{"formula": "Mg₂CdZnSe₄", "sg": "Cm", "case": "(010) face, 4.2 Å film", "xc": "HSE", "calculated band-gap energy [eV]": 3.64}
{"formula": "Nb₇Ru", "sg": "I4/mmm", "xc": "HSE12s", "electronic DOS in a window of about ±0.2 eV centered on the Fermi energy [states/eV per atom]": 0.738}
{"formula": "VIr₃In₂", "sg": "P4/mmm", "xc": "SevenNet-0 (machine-learned potential)", "E_f [eV atom⁻¹]": -0.20}
{"formula": "BaCo₂N₂", "sg": "I4/mcm", "case": "(101) face, 7.5 Å film", "xc": "GGA-PBEsol", "specific surface energy [J m⁻²]": 1.19}
{"formula": "GeI2", "sg": "P63mc", "case": "Au substituting for Ge, 1 in 8", "xc": "r2SCAN+rVV10", "unit-cell parameter a [Å]": 4.206, "c [Å]": 13.84, "average distance from the dopant site to its 6 nearest neighbors [Å]": 2.984, "ΔV/V (per-atom volumes) [%]": -0.394}
{"formula": "CaTiO₃", "sg": "Imma", "case": "P_O center (4-fold site), 1 in 24", "xc": "WC", "remark": "doubtful", "calculated widest band gap in the vicinity of the Fermi level [eV]": 0.594, "experiment": "undoped CaTiO3 (Pnma): band gap = 3.24 eV (powder, diffuse reflectance)"}
{"formula": "β-BiFeO₃", "case": "(001) face, 8.1 Å film", "xc": "DFT-LDA", "remark": "not the ground state", "net magnetization [μB/atom]": 0.78}
{"formula": "CoSe", "sg": "R3̄m", "case": "nanosheet, 4 layers", "xc": "HSE", "workfunction [eV]": 4.53}